Task: estimate the PET-OMAD-S (machine-learned potential) result for Mg₂ZnO₃ [#187].
Answer: average volume per atom 11.2 Å^3/atom

Q: What does GGA-PBE give for cubic SrSnO₃?
A: The average volume per atom is 13.9 Å^3/atom.
As measured, SrSnO3 (Pnma) has a volume of 13.07 Å³/atom (diffraction).

Task: estimate the GGA-PBEsol result for Co₃O₄ [#227] (-1.5% (111) biaxial strain) (remark: not the ground state).
Answer: average volume per atom 8.9 Å^3/atom
Experiment gives unstrained Co3O4 (Fd-3m) a volume of 9.37 Å³/atom (diffraction).

Q: What does GGA-PBE give for CoAl₂ [#65]?
A: The average volume per atom is 12.9 Å^3/atom.

Task: estimate the GFN1-xTB (tight binding) result for SiSn [R3m].
Answer: average volume per atom 27.5 Å^3/atom

Q: What does GGA-PBE give for B2 GaCo [#221]?
A: The average volume per atom is 12.0 Å^3/atom.
In the lab, it shows a volume of 11.92 Å³/atom (diffraction).

Task: estimate the GGA-PBEsol result for ilmenite NaSbO3 [R-3].
Answer: average volume per atom 13.2 Å^3/atom
When it is measured, the volume is 12.92 Å³/atom (diffraction).

Q: What does GGA-PBE give for KRbCd2O3 [R-3m] (at 3 GPa)?
A: The average volume per atom is 24.0 Å^3/atom.

Q: What does MACE-MPA-0+D3(BJ) (machine-learned potential) give for Mo2S3Se [R3m] (-1% biaxial strain in the (0001) plane)?
A: The average volume per atom is 17.9 Å^3/atom.

Task: estimate the GGA-PBEsol result for BiRuO₃ [#161] (P = 5 GPa).
Answer: average volume per atom 11.5 Å^3/atom

Task: estimate the SevenNet-0 (machine-learned potential) result for Y₂Si₃As₄O₃ [#113].
Answer: average volume per atom 20.6 Å^3/atom

Task: estimate the PET-MAD-S 1.6 (machine-learned potential) result for Zn₇S₄Se₃ [#160] (ordered, space group R3m, 29% unlike pairs).
Answer: average volume per atom 20.9 Å^3/atom

Task: estimate the Vashishta (force field) result for SiO₂ [#1] (-0.5% (001) biaxial strain).
Answer: average volume per atom 16.8 Å^3/atom
In experiments on unstrained SiO2 (P1), the volume is 14.74 Å³/atom (diffraction).

Q: What does GGA-PBE give for HfZrN₂ [#187]?
A: The average volume per atom is 11.9 Å^3/atom.

Q: What does r²SCAN give for Cd3ZnTe4 [Cm] (-1.5% biaxial strain in the (001) plane)?
A: The average volume per atom is 33.0 Å^3/atom.

Q: What does GGA-PBEsol give for Ta₃Co₃Ge₂Si [#174]?
A: The average volume per atom is 13.5 Å^3/atom.

Q: What does PBE+D3(BJ) give for Ga₂TeSe [#187]?
A: The average volume per atom is 27.3 Å^3/atom.

Task: estimate the r²SCAN result for SnSi7 [P3m1] (-1% biaxial strain in the (0001) plane).
Answer: average volume per atom 21.4 Å^3/atom

Q: What does GGA-PBE give for Hf₅ZrN₆ [#164]?
A: The average volume per atom is 11.7 Å^3/atom.

Q: What does GGA-PBE give for AuAgCd₆ [#166]?
A: The average volume per atom is 20.7 Å^3/atom.

Q: What does GGA-PBEsol give for C15 Mg₂La?
A: The average volume per atom is 27.3 Å^3/atom.
In experiments on Mg2La (Fd-3m), the volume is 28.14 Å³/atom (diffraction).

Task: estimate the PET-OMat-S (machine-learned potential) result for NbMnSi [#189] (+1.5% (0001) biaxial strain).
Answer: average volume per atom 14.2 Å^3/atom
In experiments on unstrained NbMnSi (P-62m), the volume is 14.07 Å³/atom (diffraction).

Q: What does PET-OMat-S (machine-learned potential) give for zinc blende InSb (+3% (001) biaxial strain)?
A: The average volume per atom is 37.4 Å^3/atom.
In the lab, unstrained InSb (F-43m) shows a volume of 33.85 Å³/atom (diffraction).

Q: What does GGA-PBE give for In₄P₂AsSb [#160]?
A: The average volume per atom is 29.6 Å^3/atom.

Q: What does PET-OMat-S (machine-learned potential) give for PtNiCu₆ [#123]?
A: The average volume per atom is 12.2 Å^3/atom.

Q: What does GGA-PBEsol give for Al3PSb2 [P3m1]?
A: The average volume per atom is 26.1 Å^3/atom.

Task: estimate the GGA-PBEsol result for Re₂Cr [#164] (-1.2% (101̄0) biaxial strain).
Answer: average volume per atom 13.5 Å^3/atom

Task: estimate the MACE-MPA-0 (machine-learned potential) result for Ge [#96].
Answer: average volume per atom 22.0 Å^3/atom
Experiment gives it a volume of 20.45 Å³/atom (diffraction).

Q: What does GGA-PBEsol give for Li2SrTaNbO7 [P4/mmm]?
A: The average volume per atom is 11.7 Å^3/atom.

Q: What does SevenNet-0 (machine-learned potential) give for cubic perovskite SrHfO₃?
A: The average volume per atom is 14.2 Å^3/atom.

Task: estimate the GGA-PBE result for Ti2RuFeO6 [R3].
Answer: average volume per atom 10.5 Å^3/atom

Task: estimate the SevenNet-l3i5+D3(BJ) (machine-learned potential) result for cinnabar-type HgSe [P3221] (-0.5% biaxial strain in the (0001) plane).
Answer: average volume per atom 26.0 Å^3/atom
Experiment gives unstrained HgSe (F-43m) a volume of 28.07 Å³/atom (diffraction).